Computed values

When FeRuV14 (P4/mmm) is calculated with r²SCAN with spin–orbit coupling, the orbital magnetic moment of iron with spins along c is 0.027 Bohr magnetons, the orbital magnetic moment of ruthenium with spins along c is 0.003 Bohr magnetons, the orbital moment per Fe atom (M ∥ a) is 0.027 Bohr magnetons and the orbital moment per Ru atom (M ∥ a) is 0.003 Bohr magnetons. We ran r²SCAN with HSE06 band edges on N at the S position in FNdS (P4/nmm) (at the allowed chemical potentials that minimize its formation energy) (remark: further charges may be stable) and found that its ΔEf(q = +2) with the Fermi energy at the VBM is 0.57 eV. When wurtzite-stannite Cu2MgS4Si (r2SCAN-optimized structure) is calculated with G0W0@PBE, the calculated VBM–CBM gap is 3.2 eV. When Cu2MgS4Si (Pmn21) is measured, the band gap is 3.2 eV (powder, UV/Vis/NIR diffuse reflectance). We ran r2SCAN meta-GGA on IrTaZn (Cmcm) and found that its absolute value of the nuclear quadrupole coupling constant of iridium is 195 MHz and its highest Ir NQR frequency is 105 MHz. When rocksalt BrLi (Fm-3m) is calculated with LAK, the elastic constant C33 is 43.4 GPa, the elastic constant C44 is 21.6 GPa and the elastic constant C66 is 21.6 GPa. In experiments on it, the C44 is 19.1 GPa (rock salt, single crystal). When hole carriers in B2ErIr3 (P6/mmm) is calculated with HSE06 hybrid DFT, the thermopower S with 1e+18 carriers/cm³ at 900 K is -14 μV/K, the thermopower S with 1e+19 carriers/cm³ at 900 K is -14 μV/K, the thermopower S with 1e+20 carriers/cm³ at 900 K is -13 μV/K and the thermopower S with 1e+21 carriers/cm³ at 900 K is -13 μV/K. When hole carriers in As2Mo2O12Sr (P2_1/c) is calculated with r²SCAN with spin–orbit coupling (remark: The holes are so heavy that they may hop rather than move in bands, which the calculation assumes), the maximum power factor divided by relaxation time at 900 K is 8.6 ×10¹⁰ W/(m K² s). When IrKO6Pb2 (Pnnm) is calculated with r2SCAN meta-GGA, the η of the EFG at Pb is 0.35. We ran r2SCAN meta-GGA on B3Ga2Li2O9Rb (P2/c) (evaluated at temperature T = 300 K) and found that its median heat-carrier speed in the most thermally conductive direction is 1.7 km s⁻¹. We ran r2SCAN meta-GGA on TlC3H2S (P-1) and found that its polaron-renormalized hole effective mass is 3.7 mₑ. When Li2HgPdBr6 (P1) is calculated with r²SCAN+rVV10, the Vzz(Hg) is -41.0 ×10²¹ V/m², the η of the EFG at Hg is 0.07, the absolute value of the nuclear quadrupole coupling constant of mercury is 383 MHz and the highest Hg NQR frequency is 192 MHz. When Pd4Pt4Au (I4/mmm) is calculated with r²SCAN with spin–orbit coupling, the orbital magnetic moment of palladium with spins along c is 0.003 Bohr magnetons, the orbital magnetic moment of platinum with spins along c is 0.118 Bohr magnetons, the orbital magnetic moment of gold with spins along c is 0.016 Bohr magnetons, the orbital moment per Pd atom (M ∥ a) is -0.001 Bohr magnetons, the orbital moment per Pt atom (M ∥ a) is 0.141 Bohr magnetons and the orbital moment per Au atom (M ∥ a) is 0.014 Bohr magnetons.